{"compound": "CdHgBr2I2", "space_group": "P-4m2, tetragonal", "system": "+0.5% uniaxial strain along [110]", "method": "PBE+D3(BJ)", "average Poisson strain [%]": -0.227}
{"compound": "B2NP", "space_group": "P-6m2, hexagonal", "method": "GFN1-xTB (tight binding)", "remark": "doubtful: it relaxed to a cell whose proportions differ from the given one's by over 8%; without LO-TO splitting", "highest-frequency Γ mode without LO–TO splitting [cm⁻¹]": 1362}
{"compound": "MgCdZn4O6", "space_group": "Cm, monoclinic", "system": "-1.6% uniaxial strain along [010]", "method": "mBJ", "electron effective mass [m₀]": 0.36}
{"compound": "CaYCo4O7", "space_group": "C2, monoclinic", "method": "PBE+U", "ΔHf [eV per atom]": -2.08}
{"compound": "Zr3Ta3In4", "space_group": "Amm2", "method": "PET-OMat-S (machine-learned potential)", "ΔHf [eV per atom]": 0.13}
{"compound": "TiN", "system": "+2% biaxial strain in the (001) plane", "method": "PBE", "remark": "without LO-TO splitting", "highest-frequency Γ mode without LO–TO splitting [cm⁻¹]": 522}
{"compound": "In4Se3S", "space_group": "P-3m1, trigonal", "system": "P-3m1 order with 0% unlike pairs", "method": "rev-vdW-DF2", "V/N [Å³ per atom]": 29.2}
{"compound": "PdPt2Si3", "space_group": "P4mm", "system": "on the lattice of PdNi2Si3", "method": "LDA", "remark": "doubtful", "N(E) within ~0.4 eV of EF [states/eV per atom]": 0.142}
{"compound": "ZrWSi", "space_group": "Ima2, orthorhombic", "method": "PBEsol", "N(E) within ~0.2 eV of EF [states/eV per atom]": 0.542}
{"compound": "InF3", "space_group": "Pm-3m, cubic", "system": "-1.2% biaxial strain in the (001) plane", "method": "HSE06@PBE", "calculated VBM–CBM gap [eV]": 6.10, "expt.": "unstrained InF3 (R-3c): band gap 8.2 eV"}
{"compound": "TiZrC2", "space_group": "P4/mmm, tetragonal", "method": "PBE", "V/N [Å³ per atom]": 11.7}
{"compound": "Ge4SSe3", "space_group": "P4/mmm, tetragonal", "method": "SevenNet-l3i5 (machine-learned potential)", "V/N [Å³ per atom]": 22.3}
{"compound": "HfSSe", "system": "sheet", "method": "PBE", "harmonic mean of the directional hole effective masses [m₀]": 0.210}
{"compound": "LaBiAl2O6", "space_group": "P4/nbm", "method": "SevenNet-l3i5 (machine-learned potential)", "V/N [Å³ per atom]": 11.1}
{"compound": "KTlIn2C2", "space_group": "P-6m2", "method": "PET-MAD-S 1.6 (machine-learned potential)", "V/N [Å³ per atom]": 21.8}
{"compound": "HfTaC2", "space_group": "P2/m", "system": "+2.4% uniaxial strain along [100]", "method": "SevenNet-0 (machine-learned potential)", "energy relative to the unstrained structure [meV atom⁻¹]": 6.460, "axial stress under uniaxial loading (tensile positive) [GPa]": 7.368}
{"compound": "Bi2S3", "system": "atomically thin sheet, +2% biaxial strain in its plane", "method": "PBE0@PBE", "VBM depth below vacuum [eV]": 7.24}
{"compound": "BiTeCl", "space_group": "P63mc, hexagonal", "method": "PET-MAD-S 1.6+D3(BJ) (machine-learned potential)", "remark": "without LO-TO splitting", "highest-frequency Γ mode without LO–TO splitting [cm⁻¹]": 194}
{"compound": "NaBiS2", "space_group": "R-3m, rhombohedral", "system": "-0.8% biaxial strain in the (0001) plane", "method": "PET-MAD-S 1.6 (machine-learned potential)", "energy relative to the unstrained structure [meV atom⁻¹]": 0.927, "average in-plane normal stress (+ tensile, − compressive) [GPa]": -0.780}
{"compound": "TaPtS4", "space_group": "P2/m", "system": "at 2 GPa", "method": "LDA", "N(E) within ~0.2 eV of EF [states/eV per atom]": 0.558}
{"compound": "Be2TaVB2", "space_group": "P-6m2, hexagonal", "method": "MS2", "N(E) within ~0.2 eV of EF [states/eV per atom]": 0.119}
{"compound": "Sc5InN6", "space_group": "P2/m, monoclinic", "system": "+2% uniaxial strain along [010]", "method": "PBEsol0", "calculated minimum direct band gap [eV]": 2.154}
{"compound": "Ga4P3As", "space_group": "R3m, rhombohedral", "method": "GFN1-xTB (tight binding)", "V/N [Å³ per atom]": 22.8}
{"compound": "cubic BaSnO3", "system": "+1.5% uniaxial strain along [110]", "method": "PET-OMat-S (machine-learned potential)", "remark": "without LO-TO splitting", "highest-frequency Γ mode without LO–TO splitting [cm⁻¹]": 575, "expt.": "BaSnO3 (cubic perovskite, Pm-3m): highest zone-centre phonon 723 cm⁻¹ (single crystal, LO3 mode, flux-grown, far-IR spectroscopy)"}
{"compound": "BaPbTi2O6", "space_group": "Pm, monoclinic", "system": "-0.5% biaxial strain in the (001) plane", "method": "PBEsol", "harmonic mean of the directional hole effective masses [m₀]": 0.605, "energy relative to the unstrained structure [meV atom⁻¹]": 0.673, "average in-plane normal stress (+ tensile, − compressive) [GPa]": -1.458}
{"compound": "RhAg2Cu2Al5", "space_group": "Cm, monoclinic", "method": "PBE", "V/N [Å³ per atom]": 15.8}
{"compound": "AlN", "system": "+1% biaxial strain in the (0001) plane", "method": "PBEsol", "V/N [Å³ per atom]": 10.6, "expt.": "unstrained AlN (P63mc): volume 10.43 Å³/atom (diffraction)"}
{"compound": "Sr2ZrTiO6", "space_group": "Amm2, orthorhombic", "method": "PBEsol", "remark": "doubtful", "harmonic mean of the directional hole effective masses [m₀]": 1.391}
{"compound": "ScAlN2", "space_group": "C2/m, monoclinic", "method": "r2SCAN", "E − E(Cm ordering) [meV atom⁻¹]": -17.26}
{"compound": "WMoO6", "space_group": "P21, monoclinic", "system": "+2.4% biaxial strain in the (001) plane", "method": "PBE0@PBE", "calculated minimum direct band gap [eV]": 3.462}
{"compound": "Cd2SeTe", "space_group": "P-4m2, tetragonal", "method": "MACE-MPA-0 (machine-learned potential)", "V/N [Å³ per atom]": 33.3}
{"compound": "ZnIn2Se4", "space_group": "I-4, tetragonal", "system": "+1% biaxial strain in the (001) plane", "method": "HSE06@PBE", "calculated minimum direct band gap [eV]": 1.713, "expt.": "unstrained ZnIn2Se4 (thiogallate, I-4): smallest direct gap 1.82 eV (300 K, optical)"}